Computed values

With r2SCAN, we obtain for the (101) Ca₄AlSn₃ surface (I4/mcm) (5.3 Å film) a calculated band-gap energy of 0.00 eV.
Calculations on the (100) Ta₂NbMo₅ surface (I4/mmm) (4.5 Å film) with HSE06 yield a calculated band-gap energy of 0.00 eV.
With HSEsol, we obtain for a (110) slab of TiAuZn₂ (about 9 Å thick) a calculated band-gap energy of 0.00 eV.
With HSE12s, we obtain for NiZn₂Al₆ (P6̄2m) a calculated band-gap energy of 0.00 eV.
Calculations on the (110) surface of Cs2S (Pnma) (13.5 Å film) with PBEsol yield a calculated band-gap energy of 1.72 eV.
Calculations on Cu₂AlGaO₄ (Imm2) with HSE06 yield a calculated band-gap energy of 2.98 eV. Experiment gives CuAl0.5Ga0.5O2 (alloy, R-3m) a band gap of 2.84 eV (optical absorption).
With r2SCAN, we obtain for the (001) surface of FeGeO3 clinopyroxene (C2/c) (7.5 Å film) (remark: doubtful: the run may have ended in a false, metastable or unconverged electronic or spin state) a calculated band-gap energy of 0.00 eV.
With PBEsol, we obtain for TaCrFe₂Ir₁₂ (Pmm2) (remark: not the ground state) a calculated band-gap energy of 0.00 eV.
With HSE06, we obtain for the (100) TiRh₅ surface (Cmmm) (3.8 Å film) a calculated band-gap energy of 0.00 eV.
Calculations on the (112̄0) Mg₂Cd₂Se₃Te surface (R3m) (4.3 Å film) with HSE06 yield a calculated band-gap energy of 3.33 eV.
With r2SCAN, we obtain for the (112̄0) LuBiO₂ surface (R3̄m) (6.8 Å film) a calculated band-gap energy of 0.18 eV.
With HSE06, we obtain for SrCa₄Mg (P4/mmm) a calculated band-gap energy of 0.00 eV.
With HSE06, we obtain for the (101) TiZn surface (P4/mmm) (18.0 Å film) a calculated band-gap energy of 0.00 eV.
Calculations on the (100) surface of LaNiGe3 (I4mm) (6.6 Å film) with HSE06 yield a calculated band-gap energy of 0.00 eV.
With HSE06, we obtain for WMoAl₂ (P4mm) a calculated band-gap energy of 0.00 eV.
With vdW-DF-cx, we obtain for Pd₂Ge₂S₄TeSe (Cm) a calculated band-gap energy of 0.74 eV.